At the HSE06 hybrid DFT level, rhombohedral ZnIrF6 in R-3, no. 148 shows a theoretical widest gap in the density of states around E_F of 2.097 eV, a theoretical HOMO-LUMO gap of 2.059 eV and a highest spin moment of any atom of 0.793 μB. According to r2SCAN meta-GGA, Br substituting for S in LaAuSTe in Pbcm (1 in 8) has a theoretical widest gap in the density of states around E_F of 0.987 eV and a theoretical HOMO-LUMO gap of 0.000 eV. At the HSE06 hybrid DFT level, Ga substituting for Sn in monoclinic ZrSn2PtS8 in C2/m, no. 12 (1 out of 4) shows a theoretical widest gap in the density of states around E_F of 1.335 eV and a theoretical HOMO-LUMO gap of 0.000 eV. At the DD-PBE0 level, triclinic Fe3Al2Si3 in P-1, no. 2 shows a theoretical widest gap in the density of states around E_F of 0.473 eV and a theoretical HOMO-LUMO gap of 0.473 eV. In experiments on it, the band gap is 0.18 eV (polycrystal, Arrhenius plot of resistivity). At the DFT-LDA level, monoclinic ordered Zn2Sn0.5Ge0.5O4 in C2/m, no. 12 shows a theoretical widest gap in the density of states around E_F of 1.159 eV and a theoretical HOMO-LUMO gap of 1.159 eV. At the HSE06 hybrid DFT level, monoclinic CaTiP2O8 in C2/m, no. 12 shows a theoretical widest gap in the density of states around E_F of 4.158 eV and a theoretical HOMO-LUMO gap of 4.158 eV. According to DD-RSH-CAM, monoclinic Ag2SiS3 in P21/c, no. 14 has a theoretical widest gap in the density of states around E_F of 3.132 eV and a theoretical HOMO-LUMO gap of 3.132 eV. According to AM05, Se substituting for Cd in CdSiP2 in I-42d (1 in 10) has a theoretical widest gap in the density of states around E_F of 1.162 eV and a theoretical HOMO-LUMO gap of 1.162 eV. When undoped CdSiP2 (chalcopyrite, I-42d) is measured, the band gap is 2.2 eV (0 K). According to r2SCAN meta-GGA, Ni substituting for Ge in phenacite-type Ge3N4 (1 out of 18) has a theoretical widest gap in the density of states around E_F of 0.976 eV and a theoretical HOMO-LUMO gap of 0.219 eV. At the HSE06 hybrid DFT level, a neutral In vacancy defect in tetragonal ordered In0.5Al0.5Sb in P-4m2, no. 115 (32-atom host supercell) (remark: doubtful: the cells may be in different spin or electronic states, so their differences needn't come from the stated change) shows a theoretical widest gap in the density of states around E_F of 0.470 eV. According to HSE06 hybrid DFT, Bi substituting for As (site 2 of 2) in Ga7P3As4 in R3 (1 in 8) has a theoretical widest gap in the density of states around E_F of 1.644 eV and a theoretical HOMO-LUMO gap of 1.644 eV. According to HSE06 hybrid DFT, a neutral Mg vacancy defect in monoclinic Mg2ZrO4 in C2/m, no. 12 (42-atom host supercell) has a theoretical widest gap in the density of states around E_F of 3.397 eV, a theoretical HOMO-LUMO gap of 1.993 eV, a total spin moment per cell of 2 μB and a highest spin moment of any atom of 0.670 μB. According to r2SCAN meta-GGA, monoclinic RbBe2F5 in C2, no. 5 has a theoretical widest gap in the density of states around E_F of 8.223 eV and a theoretical HOMO-LUMO gap of 8.223 eV. At the M08-HX level, Cl substituting for Se (3-fold site) in monoclinic As2SSe2 in C2/m, no. 12 (1 out of 12) (remark: doubtful: a hybrid seldom loses a moment, so this one has probably kept a false state from its start) shows a theoretical widest gap in the density of states around E_F of 2.022 eV, a theoretical HOMO-LUMO gap of 0.000 eV, a total spin moment per cell of 0.000 μB and a highest spin moment of any atom of 0.000 μB. When undoped As2SSe2 (amorphous) is measured, the optical gap is 1.94 eV. According to HSE06 hybrid DFT, Sn substituting for Bi in SrZnBiF in P4/nmm (1 in 8) has a theoretical widest gap in the density of states around E_F of 0.236 eV and a theoretical HOMO-LUMO gap of 0.000 eV. At the HSE06 hybrid DFT level, a neutral S vacancy defect (site 3 of 3) in orthorhombic Ca2SnS4 in Ama2, no. 40 (28-atom host supercell) shows a theoretical widest gap in the density of states around E_F of 2.955 eV and a theoretical HOMO-LUMO gap of 2.955 eV. In experiments on undoped Ca2SnS4 (orthorhombic), the band gap is 2.32 eV. At the r2SCAN meta-GGA level, Pd substituting for Ta in M-YTaO4 in C2/c (1 in 4) shows a theoretical widest gap in the density of states around E_F of 1.850 eV and a theoretical HOMO-LUMO gap of 0.317 eV. As measured, undoped YTaO4 (C2/c) has an optical gap of 5.0 eV (single crystal, absorption edge from Tauc plots of polarized transmittance). According to HSE06 hybrid DFT, B substituting for P in wurtzite-derived Mg2PN3 (1 out of 6) has a theoretical widest gap in the density of states around E_F of 3.504 eV, a theoretical HOMO-LUMO gap of 0.386 eV, a total spin moment per cell of 1.999 μB and a highest spin moment of any atom of 0.523 μB. As measured, undoped Mg2PN3 (Cmc21) has a band gap of 5.3 eV (powder, N K-edge X-ray emission and absorption spectroscopy). According to DD-r2SCANH+SOC, Ge substituting for C in rhombohedral AgNCO in R-3, no. 148 (doped with 8.33% germanium) has a theoretical widest gap in the density of states around E_F of 4.236 eV and a theoretical HOMO-LUMO gap of 4.236 eV. At the mBJ level, rutile SnO2 shows a theoretical widest gap in the density of states around E_F of 2.595 eV and a theoretical HOMO-LUMO gap of 2.595 eV. In experiments on it, the band gap is 3.7 eV (rutile). According to HSE06 hybrid DFT, trigonal PbHgSSe in P3m1, no. 156 has a theoretical widest gap in the density of states around E_F of 1.412 eV and a theoretical HOMO-LUMO gap of 1.412 eV. According to DD-r2SCANH, a neutral Ba antisite on the Sr site in trigonal BaSr2S3 in P-3m1, no. 164 (24-atom host supercell) has a theoretical widest gap in the density of states around E_F of 3.978 eV and a theoretical HOMO-LUMO gap of 3.978 eV. At the r2SCANh level, a neutral S vacancy (site 3 of 5) in Sn2Pt2S7Te in Cm (24-atom cell) shows a theoretical widest gap in the density of states around E_F of 0.299 eV and a theoretical HOMO-LUMO gap of 0.299 eV. At the SCAN+rVV10 level, a neutral Zn-on-Te antisite (site 3 of 3) in Cd7ZnSe5Te3 in Pm (32-atom cell) shows a theoretical widest gap in the density of states around E_F of 0.360 eV and a theoretical HOMO-LUMO gap of 0.360 eV.